Calculated properties

[DFT (PBEsol)] scheelite ThGeO4: softest optical mode frequency at q = 0 (negative if unstable) = 111.2 1/cm, average electronic part of the relative permittivity = 4.501, n∞ (orientational average) = 2.122, birefringence Δn (ne − no) = 0.004 [experiment: ThGeO4 (I41/amd): refractive index 1.954 (at 589 nm, along c, polarizing microscope)]
[vdW-DF-C09] TaP in P-6m2, on the lattice of MoP: softest optical mode frequency at q = 0 (negative if unstable) = 416.7 1/cm
[PET-OMat-S (machine-learned potential)] Cs2PdC2 in P-3m1: softest optical mode frequency at q = 0 (negative if unstable) = 25.06 1/cm
[PET-OMat-S (machine-learned potential)] HfTaN in Pm: softest optical mode frequency at q = 0 (negative if unstable) = 75.32 1/cm
[SevenNet-l3i5 (machine-learned potential)] LiNb4O5F in P4/mmm: softest optical mode frequency at q = 0 (negative if unstable) = -187.7 1/cm
[MACE-MPA-0+D3(BJ) (machine-learned potential)] AlBiO3 in R-3, biaxially strained by +2.4% in the (0001) plane, cell otherwise fixed: softest optical mode frequency at q = 0 (negative if unstable) = 97.11 1/cm
[DFT (PBEsol)] ordered Ga0.5Al0.5N in P3m1, biaxial ε∥ = -3%, (0001) plane: softest optical mode frequency at q = 0 (negative if unstable) = 80.66 1/cm, average electronic part of the relative permittivity = 5.089, n∞ (orientational average) = 2.256, birefringence Δn (ne − no) = 0.075 [experiment: Ga0.5Al0.5N (alloy, P63mc): electronic permittivity 4.4 (film, in the basal plane, infrared ellipsometry)]
[CHGNet 0.3.0 (machine-learned potential)] Mn4ZnO8 in C2/m: softest optical mode frequency at q = 0 (negative if unstable) = 38.38 1/cm
[PET-OMat-S (machine-learned potential)] CoCuAl2 in Pmc21: softest optical mode frequency at q = 0 (negative if unstable) = 82.82 1/cm
[DFT (PBE)] ordered PdGe0.5Si0.5 in P21/m: softest optical mode frequency at q = 0 (negative if unstable) = 90.16 1/cm
[DFT (PBEsol)] SnWO5 in I4mm: softest optical mode frequency at q = 0 (negative if unstable) = -156.6 1/cm
[DFT (PBE)] half-Heusler LaPtBi in F-43m: softest optical mode frequency at q = 0 (negative if unstable) = 87.14 1/cm
[DFT (PBE)] TaO2F in P4/mmm, -3.6% uniaxial strain parallel to [001]: softest optical mode frequency at q = 0 (negative if unstable) = -121.0 1/cm
[PET-OMat-S (machine-learned potential)] Y4InN5 in Immm: softest optical mode frequency at q = 0 (negative if unstable) = 83.53 1/cm
[DFT (PBEsol)] InCu7O4 in C2/m: softest optical mode frequency at q = 0 (negative if unstable) = 32.93 1/cm
[MACE-MPA-0 (machine-learned potential)] Mg2NbGeO6 in R3: softest optical mode frequency at q = 0 (negative if unstable) = 140.2 1/cm
[PET-MAD-S 1.6+D3(BJ) (machine-learned potential)] Sb2STe2 in R3m, biaxial ε∥ = +0.5%, (0001) plane: softest optical mode frequency at q = 0 (negative if unstable) = 51.70 1/cm
[r2SCAN meta-GGA] alpha2-Ti3Al: softest optical mode frequency at q = 0 (negative if unstable) = 155.2 1/cm
[PET-OMAD-S (machine-learned potential)] SrAu2 in P6/mmm, biaxial ε∥ = -1.5%, (0001) plane: softest optical mode frequency at q = 0 (negative if unstable) = 57.82 1/cm
[PET-OMat-S (machine-learned potential)] Cd3InPAs2 in P-6m2: softest optical mode frequency at q = 0 (negative if unstable) = -50.88 1/cm
[DFT (PBEsol)] Mg3Sb2 in P-3m1: softest optical mode frequency at q = 0 (negative if unstable) = 75.15 1/cm
[MACE-MPA-0 (machine-learned potential)] Li2SbBiO6 in R3: softest optical mode frequency at q = 0 (negative if unstable) = 103.2 1/cm
[MACE-MPA-0 (machine-learned potential)] ScTaO4 in P-4m2: softest optical mode frequency at q = 0 (negative if unstable) = -121.4 1/cm
[vdW-DF-cx] hcp Mg: softest optical mode frequency at q = 0 (negative if unstable) = 154.4 1/cm